DFT results

With DFT (LDA), we obtain for Ir_Cr in rock-salt CrN in Fm-3m (1 in 16) (remark: not the ground state; doubtful: the result may owe much to the strain of another method's geometry) a total spin magnetic moment of the cell of 33.89 μB and a largest atomic spin magnetic moment of 2.223 μB.

With HSEsol, we obtain for Au3Cu in R-3m an electronic density of states near the Fermi level (within about 0.2 eV) of 0.234 states/eV per atom and a ⟨vF⟩ of 14.50 10⁵ m/s.

Calculations on the (110) facet of Ir2Co2NiAl5 in P2/m (7.9 Å film) with BEEF-vdW (remark: doubtful: it includes the strain energy of another functional's geometry) yield a surface formation energy of 2.57 J m-2.

With r²SCAN+rVV10, we obtain for the (010) facet of Y2PdAuAl4 in Amm2 (4.3 Å film) a theoretical E_gap of 0.00 eV.

With hybrid DFT (HSE06), we obtain for the (0001) surface of VSn2 in P6422 (9.7 Å film) (remark: doubtful) a vacuum work function of 4.17 eV.

With DFT (r2SCAN), we obtain for neutral Vac_Ga (next to 5 Au) in YAu3Ga2 in P-1 (24-atom cell) an electronic density of states near the Fermi level (within about 0.4 eV) of 0.374 states/eV per atom.

With HISS, we obtain for TiNb2TaCo4Si4 in Pmm2 a theoretical E_gap of 0.00 eV.

Calculations on ordered Hf0.5Zr2.5PAs in Cm with DFT (r2SCAN) yield an E_f of -1.07 eV atom⁻¹.

With r²SCAN+rVV10, we obtain for the (110) surface of Ag2HgGeSe2Te2 in Fmm2 (12.3 Å film) (remark: doubtful: the cells may differ in a second way, such as a distortion that only some of them made, so their differences needn't come from the stated change) a CBM depth below vacuum of 4.83 eV.

With DFT (r2SCAN), we obtain for ordered Ta0.5Nb0.5Pd3 in P-6m2 a bulk modulus of 220 GPa.

With HSEsol, we obtain for Fe5Ir7 in Cmmm (remark: not the ground state) a net magnetization of 1.53 Bohr magnetons per atom.

In the lab, ZnIn2Se4 (I-4) shows a volume of 26.60 Å³/atom (diffraction). With DFT (LDA), we obtain for ZnIn2Se4 in P-42m an average volume per atom of 25.4 Å3/atom.

Calculations on neutral Sr_Ca (site 3 of 3) in SrCa5Ag6 in P2/m (24-atom cell) with BEEF-vdW yield an electronic density of states near the Fermi level (within about 0.4 eV) of 0.695 states/eV per atom.

Calculations on Co_Fe in a sheet of YFeF6 (25% Co) with hybrid DFT (HSE06) yield a CBM depth below vacuum of 6.28 eV.

Calculations on Fe5Co in P2/m with PBEsol+DMFT yield a largest paramagnetic-state d-shell local moment at long times of 2.143 μB and a largest equal-time local magnetic moment of any d shell of 2.532 μB.

Calculations on the (001) facet of TiCo in Cmcm (4.0 Å film) with PET-OMat-S (machine-learned potential) yield a surface formation energy of 1.90 J m-2.

With DFT (r2SCAN), we obtain for CaAu6Si2 in P4/mmm an electronic density of states near the Fermi level (within about 0.4 eV) of 0.283 states/eV per atom.

With TM, we obtain for Zn5NiSe8 in F-43m (remark: doubtful: it includes the strain energy of another functional's geometry) an E_f of -0.21 eV atom⁻¹.

With rev-vdW-DF2, we obtain for the (110) facet of AlBiS2 in P2/c (9.6 Å film) an E_vac − E_VBM of 5.43 eV.

Calculations on the (100) facet of Zr5Ni2 in C2/c (7.6 Å film) with TM yield a vacuum work function of 3.03 eV.

Calculations on the (001) facet of Zr4In2N in I41/amd (13.8 Å film) with DFT (LDA) yield an electronic density of states near the Fermi level (within about 0.2 eV) of 0.720 states/eV per atom.

Calculations on Al substituting for Ga in LaRh2GaGe in I4mm (1 in 5) with hybrid DFT (HSE06) yield an electronic density of states near the Fermi level (within about 0.4 eV) of 0.381 states/eV per atom.

Calculations on N_Se (next to 2 Pd and 1 Sn) in PdSnSe4 in C2/m (1 in 24) with r²SCAN+D3(BJ) yield a total spin magnetic moment of the cell of 1 μB and a largest atomic spin magnetic moment of 0.745 μB.

With hybrid DFT (HSE06), we obtain for the (101) facet of Ba2TeH2 in I4/mmm (12.4 Å film) a z_max − z_min of the slab's atomic positions of 10.88 Å and a minimum atomic pair distance r_min of 2.501 Å.

With hybrid DFT (HSE06), we obtain for the (11-20) facet of BaLaTe2 in R-3m (9.3 Å film) (remark: doubtful: it includes the strain energy of another functional's geometry) a surface formation energy of 0.61 J m-2.

With PET-OMat-S+D3(BJ) (machine-learned potential), we obtain for In2Al2BAs2P3 in Cm an average volume per atom of 20.9 Å3/atom.

In experiments on undoped La4Ti3O12 (R-3), the band gap is 3.95 eV (powder, diffuse reflectance onset). With r²SCAN+D3(BJ), we obtain for Cd substituting for La (6-fold site) in La4Ti3O12 in R-3 (1 in 8) a theoretical largest spacing between adjacent energy levels near the Fermi level of 3.442 eV and a theoretical HOMO-LUMO energy gap ΔEHL of 0.000 eV.

Calculations on I_Te (site 1 of 2) in LaYCu2O2Te2 in P4mm (1 in 8) with hybrid DFT (HSE06) yield a theoretical largest spacing between adjacent energy levels near the Fermi level of 1.310 eV and a theoretical HOMO-LUMO energy gap ΔEHL of 0.000 eV.

Calculations on a slab cut parallel to the (0001) plane of Sc6Sn2O (about 10 Å thick (on the ordered crystal's own axes), with Al for the outermost Sc) with HSE12s yield a theoretical E_gap of 0.00 eV.

With hybrid DFT (HSE06), we obtain for Ag_Pd in Ca2PdH4 in I4/mmm (1 in 5) a theoretical largest spacing between adjacent energy levels near the Fermi level of 0.773 eV and a theoretical HOMO-LUMO energy gap ΔEHL of 0.000 eV.

With r²SCAN+D3(BJ), we obtain for the (110) facet of CdCN2 in I-42d (10.3 Å film) (remark: doubtful: it includes the strain energy of another functional's geometry) a surface formation energy of 0.39 J m-2.

Calculations on the (010) facet of BaPt2AsSb in P21/m (6.9 Å film) with DFT (PBEsol) (remark: doubtful: the cell's symmetry or starting geometry may have kept it from a lower structure) yield a vacuum work function of 3.70 eV.